Calculated properties

Formula	Symmetry	System	Functional	Remark	Result	measured
RbLi4La	P6/mmm, hexagonal	-	MACE-MPA-0 (machine-learned potential)	doubtful: it relaxed to a cell whose proportions differ from the given one's by over 8%	average volume per atom 36.9 A^3/atom	-
CaMg2Sb2	P-3m1, trigonal	-	GGA-PBEsol	-	lattice parameter a 4.637 Å; c-axis lattice parameter 7.453 Å; ρ_calc 3.974 g cm⁻³; avg. NN distance rNN 2.917 Å; shortest Ca–neighbor distance in the first coordination shell 3.226 Å; first-shell Ca bond distance (max.) 3.226 Å	a = 4.66, c = 7.58 Å (CaAl2Si2 type, trigonal, literature diffraction), density 3.95 g/cm³ (Al2CaSi2 type, direct density measurement)
PdSn4	Ccce, orthorhombic	-	SCAN	doubtful: it includes the strain energy of another functional's geometry	formation energy per atom -0.19 eV atom⁻¹	formation enthalpy -135 kJ/mol
anatase titanium dioxide	-	+2.4% uniaxial strain along [001], other dimensions held	GFN1-xTB (tight binding)	-	softest optical mode frequency at q = 0 (negative if unstable) -101.3 1/cm	-
GdIr3	Pm-3m, cubic	-	GGA-PBEsol	-	average volume per atom 16.2 A^3/atom	-
GeSiN2O	Cm, monoclinic	-3% uniaxial strain along [100], other dimensions held	GGA-PBE	doubtful	directional harmonic mean hole mass ⟨1/mh*⟩⁻¹ 4.308 mₑ	-
FeNiF4	Cmmm	-	GGA-PBEsol	-	lattice parameter a 6.613 Å; unit-cell parameter b 6.725 Å; c-axis lattice parameter 3.091 Å; ρ_calc 4.604 g cm⁻³; avg. NN distance rNN 1.997 Å	-
lanthanum scandate (LaScO3)	R-3c, rhombohedral	at 2 GPa	GGA-PBE	-	calculated band gap Eg 4.08 eV	LaScO3 (Pnma) at ambient pressure: band gap 6.0 eV (onset of optical conductivity)